Calculated properties

Calculations on HfTiO4 (P-4m2) with GW (G0W0@LDA) yield a theoretical energy gap of 4.00 eV. When HfTiO4 (orthorhombic, Pbcn) is measured, the optical gap is 3.42 eV (nanostructure, nanocrystalline sputtered film, allowed indirect transition, optical transmission). With HSE06 hybrid DFT, we obtain for Rb2Ni3S4 (Fmmm) (ε_[010] = -0.75%, uniaxial) a theoretical energy gap of 2.27 eV. Calculations on TaNb5N6 (P-6m2) (at a pressure of 20 GPa) with DFT (PBE) yield a theoretical energy gap of 0.00 eV. Calculations on ScInO3 (R3c) with PBEsol0 yield a theoretical energy gap of 5.10 eV. Calculations on Hf3SnO8 (Immm) (in the Ti3SnO8 lattice) with r²SCAN+D3(BJ) yield a theoretical energy gap of 4.23 eV. Calculations on β-Si3N4 (at a pressure of 16 GPa) with HSE06@PBE yield a theoretical energy gap of 5.99 eV. In experiments on Si3N4 (amorphous) at ambient pressure, the band gap is 5.0 eV (stoichiometric). Calculations on Li8GeO6 (P63cm) with DFT (PBE) yield a theoretical energy gap of 3.70 eV. With PBE0@PBE, we obtain for PbSnSSe (Amm2) (at a pressure of 2 GPa) a theoretical energy gap of 1.55 eV. With GW (G0W0@PBE), we obtain for WMoS4 (P-6m2) (at a pressure of 6 GPa) a theoretical energy gap of 0.96 eV. In experiments on WMoS4 (alloy, P63/mmc) at ambient pressure, the band gap is 1.4 eV (photoluminescence at ambient conditions). With DFT (PBEsol), we obtain for a sheet of WTe2 (+3% biaxial strain in its plane) a theoretical energy gap of 0.89 eV. Calculations on GeSi2N4 (Cc) with DFT-LDA yield a theoretical energy gap of 3.43 eV. Calculations on Co2Ni5 (Immm) (ε_[100] = +2%, uniaxial) with LDA (VWN) yield a theoretical energy gap of 0.00 eV. Calculations on GaInB2N4 (Cm) with DFT (PBEsol) yield a theoretical energy gap of 1.91 eV. With DFT (PBEsol), we obtain for InNbS4 (Cmmm) (at a pressure of 4 GPa) a theoretical energy gap of 0.00 eV. Calculations on Rb2PbSnBr6 (P4/mmm) (on the lattice of Rb2PbSnI6) with HSE06@PBE yield a theoretical energy gap of 2.31 eV. With PBE0@PBE, we obtain for InAlSb2 (R3m) a theoretical energy gap of 1.71 eV.